DFT results

We ran r2SCAN+rVV10 on Si2O3(OH)2·2H2O in Cc and found that its volume is 11.7 Å³ per atom. We ran r2SCAN on NaCaAlF6 in P-6c2 and found that its volume is 12.8 Å³ per atom. When NaCaAlF6 (P321) is measured, the volume is 12.95 Å³/atom (diffraction). We ran r2SCAN on BaBe4O5 in Cmcm and found that its volume is 9.3 Å³ per atom. We ran r2SCANh on LuTaO4 in I41/a and found that its volume is 11.8 Å³ per atom. Experiment gives LuTaO4 (P2/c) a volume of 11.92 Å³/atom (diffraction). When CaRe2O8 in I-4 is calculated with r2SCAN, the volume is 14.8 Å³ per atom. We ran r2SCAN on Na2Li5Ca4Bi5 in I-4 and found that its volume is 29.8 Å³ per atom. We ran r2SCAN+rVV10 on Ag2BaS2 in I4/mmm and found that its volume is 22.3 Å³ per atom. Experiment gives Ag2BaS2 (P-3m1) a volume of 23.97 Å³/atom (diffraction). We ran r2SCAN+D4 on N2S3Br in P-1 and found that its volume is 20.7 Å³ per atom. We ran PBE on Pr2Hf4O11 in C2 and found that its volume is 13.0 Å³ per atom. When La2Ir9Be4Pb2 in P6/mmm is calculated with r2SCAN, the volume is 17.6 Å³ per atom. When ErBrF2 in P42/mnm is calculated with r2SCAN, the volume is 21.7 Å³ per atom. When TlAlSe2 in I4/mcm is calculated with r2SCAN+rVV10, the volume is 25.9 Å³ per atom.